Relaxed structures from a DFT study of InAs (F-43m) with Hg on 1.56% of the In sites (2.8×10²⁰ cm⁻³); periodic array of neutral dopants, at the undoped r2SCAN+rVV10 lattice

They can include metastable forms, forms that only their symmetry keeps from distorting, and reference structures, such as a clean host or a free molecule. Many lattices were held, and may come from another functional.

A doped cell (64 As, 1 Hg and 63 In atoms), relaxed in r2SCAN on the undoped crystal's lattice:
128
Lattice="0 12.1647 12.1647 12.1647 0 12.1647 12.1647 12.1647 0" pbc="T T T"
Hg 0 0 0
In 3.03 3.03 0.021
In 6.082 6.082 0.001
In 9.135 9.135 0.021
As 1.517 1.517 1.517
As 4.564 4.564 1.52
As 7.6 7.6 1.52
As 10.647 10.647 1.517
In 3.03 0.021 3.03
In 0.021 3.03 3.03
In 6.079 3.042 3.042
In 3.042 6.079 3.042
In 9.123 6.086 3.042
In 6.086 9.123 3.042
In 12.144 9.135 3.03
In 9.135 12.144 3.03
As 4.564 1.52 4.564
As 1.52 4.564 4.564
As 7.603 4.562 4.562
As 4.562 7.603 4.562
As 10.645 7.6 4.564
As 7.6 10.645 4.564
As 13.685 10.644 4.552
As 10.644 13.685 4.552
In 6.082 0.001 6.082
In 3.042 3.042 6.079
In 9.123 3.042 6.086
In 0.001 6.082 6.082
In 6.082 6.082 6.082
In 12.164 6.082 6.082
In 3.042 9.123 6.086
In 9.123 9.123 6.079
In 15.201 9.128 6.077
In 6.082 12.164 6.082
In 12.165 12.165 6.071
In 9.128 15.201 6.077
As 7.6 1.52 7.6
As 4.562 4.562 7.603
As 10.645 4.564 7.6
As 1.52 7.6 7.6
As 7.603 7.603 7.603
As 13.686 7.602 7.602
As 4.564 10.645 7.6
As 10.645 10.645 7.601
As 16.727 10.643 7.602
As 7.602 13.686 7.602
As 13.685 13.685 7.601
As 10.643 16.727 7.602
In 9.135 0.021 9.135
In 6.086 3.042 9.123
In 12.144 3.03 9.135
In 3.042 6.086 9.123
In 9.123 6.079 9.123
In 15.201 6.077 9.128
In 0.021 9.135 9.135
In 6.079 9.123 9.123
In 12.163 9.122 9.122
In 18.252 9.128 9.128
In 3.03 12.144 9.135
In 9.122 12.163 9.122
In 15.207 12.166 9.122
In 6.077 15.201 9.128
In 12.166 15.207 9.122
In 9.128 18.252 9.128
As 10.647 1.517 10.647
As 7.6 4.564 10.645
As 13.685 4.552 10.644
As 4.564 7.6 10.645
As 10.645 7.601 10.645
As 16.727 7.602 10.643
As 1.517 10.647 10.647
As 7.601 10.645 10.645
As 13.685 10.644 10.644
As 19.777 10.644 10.644
As 4.552 13.685 10.644
As 10.644 13.685 10.644
As 16.729 13.685 10.645
As 7.602 16.727 10.643
As 13.685 16.729 10.645
As 10.644 19.777 10.644
In 9.135 3.03 12.144
In 3.03 9.135 12.144
In 6.082 6.082 12.164
In 12.165 6.071 12.165
In 9.122 9.122 12.163
In 15.207 9.122 12.166
In 6.071 12.165 12.165
In 12.165 12.165 12.165
In 18.259 12.165 12.165
In 9.122 15.207 12.166
In 15.207 15.207 12.163
In 12.165 18.259 12.165
As 10.644 4.552 13.685
As 7.602 7.602 13.686
As 13.685 7.601 13.685
As 4.552 10.644 13.685
As 10.644 10.644 13.685
As 16.729 10.645 13.685
As 7.601 13.685 13.685
As 13.685 13.685 13.685
As 19.777 13.685 13.685
As 10.645 16.729 13.685
As 16.727 16.727 13.686
As 13.685 19.777 13.685
In 9.128 6.077 15.201
In 6.077 9.128 15.201
In 12.166 9.122 15.207
In 9.122 12.166 15.207
In 15.207 12.163 15.207
In 12.163 15.207 15.207
In 18.252 15.201 15.201
In 15.201 18.252 15.201
As 10.643 7.602 16.727
As 7.602 10.643 16.727
As 13.685 10.645 16.729
As 10.645 13.685 16.729
As 16.727 13.686 16.727
As 13.686 16.727 16.727
As 19.768 16.726 16.726
As 16.726 19.768 16.726
In 18.247 18.247 18.247
In 9.128 9.128 18.252
In 12.165 12.165 18.259
In 15.201 15.201 18.252
As 10.644 10.644 19.777
As 13.685 13.685 19.777
As 16.726 16.726 19.768
As 19.768 19.768 19.768
